At the DFT-PBEsol level, rock-salt zinc oxide in Fm-3m, cubic shows a V/N of 9.8 Å³ per atom. Experiment gives ZnO (P63mc) a volume of 11.80 Å³/atom (diffraction). According to DFT-PBEsol, a neutral In vacancy (site 3 of 3) in ScInN2 in Pmm2 (24-atom cell) has a calculated largest energy gap near the Fermi level of 1.353 eV and a calculated electronic gap between occupied and empty levels of 0.000 eV.